cubic Mg2Si, uniaxially strained by +1.6% along [111]
functional: PBEsol+D3(BJ)
volume: 20.9 Å³/atom
experimental value: unstrained Mg2Si (Fm-3m): volume = 21.34 Å³/atom (diffraction)

Hf4ZrSe8Te2 (space group P3m1)
functional: HSE06
remark: doubtful: it includes the strain energy of another functional's geometry
energy of formation: -1.43 eV/atom

CrB (space group Cmcm), +1.5% shear strain between [001] and [100]
functional: r²SCAN+rVV10
density of states within about 0.2 eV of the Fermi level: 0.599 states/eV per atom
mean Fermi velocity: 3.635 10⁵ m/s
energy relative to the unstrained cell: 1.747 meV/atom
shear stress: 4.565 GPa

Ti2Pt3S3Se7 (space group P3m1), at p = 2 GPa
functional: HSE06+D3(BJ)
density of states within about 0.4 eV of the Fermi level: 0.133 states/eV per atom

PdAgZnAl (space group P4_2/mmc)
functional: PBEsol
remark: doubtful
density of states within about 0.4 eV of the Fermi level: 0.250 states/eV per atom
energy relative to the F-43m order: 0.360 meV/atom

C4Cl3CoO4Si (space group R3)
functional: HSE06+D3
volume: 20.0 Å³/atom

Mg2WMoN4 (space group P-6m2)
functional: SevenNet-0 (machine-learned potential)
shear modulus (Hill average): 74.79 GPa
Young's modulus (Hill average): 205.3 GPa
elastic constant C11: 393.5 GPa
elastic constant C12: 232.3 GPa
elastic constant C13: 180.8 GPa
elastic constant C33: 437.4 GPa

K2NaP (space group P6_3/mmc)
functional: r²SCAN
energy of formation: -0.41 eV/atom

ZrPtS3Se (space group Pm)
functional: LDA
calculated band gap: 0.60 eV

BN (space group F-43m), -1% (111) biaxial strain
functional: PBEsol
volume: 5.8 Å³/atom
experimental value: unstrained BN (F-43m): volume = 5.91 Å³/atom (diffraction)

Lu2ZrTaN4 (space group P2/m)
functional: r²SCAN
mean distance from the Lu site to its 6 nearest neighbours: 2.341 Å

TaTe3Se (space group Ama2)
functional: HSE06
shear modulus (Hill average): 28.23 GPa
Young's modulus (Hill average): 69.62 GPa
Poisson's ratio (Hill average): 0.233
longitudinal speed of sound in a polycrystal: 3.242 km/s
transverse speed of sound in a polycrystal: 1.913 km/s
elastic Debye temperature: 208.6 K

SnSe (space group I4/m), +0.8% (001) biaxial strain
functional: PBEsol
hole mass (harmonic mean over directions): 0.344 m_e
energy relative to the unstrained cell: 0.315 meV/atom
mean in-plane stress, positive in tension: 0.223 GPa
experimental value: unstrained SnSe (Pnma): hole mass = 0.35 m_e (photoemission)

KSbSeTe (space group R3m)
functional: HSE06
energy of formation: -0.64 eV/atom

SnVS4 (space group R3m)
functional: rev-vdW-DF2
net moment: 0.12 μB/atom

In2Al6As7Bi (space group P3m1)
functional: r²SCAN
density: 4.639 g/cm³
mean distance to the nearest neighbour: 2.516 Å
lattice constant a: 4.110 Å
lattice constant c: 27.53 Å
mean distance from the Bi site to its 4 nearest neighbours: 2.781 Å

Mn3Al2Si (space group Cmmm)
functional: r²SCAN
density of states within about 0.2 eV of the Fermi level: 0.419 states/eV per atom
spin polarisation near the Fermi level: -33.16 %
shear modulus (Hill average): 98.68 GPa
Young's modulus (Hill average): 239.9 GPa
largest spin moment on one atom: 2.657 μB
Poisson's ratio (Hill average): 0.216

Zr4Ta2SiC4 (space group C2/m)
functional: v2-sregTM
density of states within about 0.4 eV of the Fermi level: 0.329 states/eV per atom

GeIrF6 (space group P-3)
functional: MS-B86bl
remark: doubtful: it includes the strain energy of another functional's geometry
energy of formation: -1.48 eV/atom

TiWMn4 (space group P-3m1)
functional: MACE-MPA-0 (machine-learned potential)
bulk modulus: 199 GPa

Al3S4 (space group C2/m)
functional: r²SCAN+D4
density of states within about 0.2 eV of the Fermi level: 0.162 states/eV per atom

Ni9ZnAs2 (space group P4/mmm)
functional: HSE06
density of states within about 0.4 eV of the Fermi level: 0.501 states/eV per atom

ErAgTe2 (space group P-42_1m)
functional: PBEsol+U
net moment: 0.75 μB/atom

TiRhCoCd (space group F-43m)
functional: EV93
calculated band gap: 0.00 eV

15R-SiC (space group R3m), +1.6% uniaxial deformation along [1-100], cell otherwise fixed
functional: mBJ
hole mass (harmonic mean over directions): 0.591 m_e
experimental value: unstrained SiC (4H, P63mc): hole mass = 1 m_e (density-of-states)

C12H6Se6 (space group C2/c)
functional: rVV10
remark: doubtful: two programs disagree under rVV10
volume: 15.3 Å³/atom
experimental value: volume = 16.01 Å³/atom (295 K, diffraction)

Hf6RhSn2 (space group P-62m)
functional: PBEsol+DMFT
largest lasting moment of a d shell in the paramagnet: 0.000 μB
largest instantaneous moment of a d shell: 1.249 μB
mass enhancement of the quasiparticles: 1.005

Ti3TaC2N2 (space group R-3m), +2.25% biaxial strain in the (10-10) plane
functional: PET-OMAD-S (machine-learned potential)
volume: 10.2 Å³/atom

MoCu2B4 (space group Immm), +2.25% uniaxial strain along [010], other dimensions held
functional: r²SCAN
mean distance to the nearest neighbour: 1.956 Å
shortest distance from Cu to its first shell of neighbours: 2.168 Å
longest distance from Cu to its first shell of neighbours: 2.345 Å

IBr3 (space group P-1), at p = 3 GPa
functional: DD-r²SCANH
calculated band gap: 1.87 eV

Tl2ZnF4 (space group I4/mmm), +1% (001) biaxial strain
functional: PBEsol
median energy of the optical transitions: 7.080 eV
energy relative to the unstrained cell: 0.472 meV/atom
mean in-plane stress, positive in tension: 0.745 GPa

Nb3PdO8 (space group Cm)
functional: r²SCAN
energy of formation: -2.37 eV/atom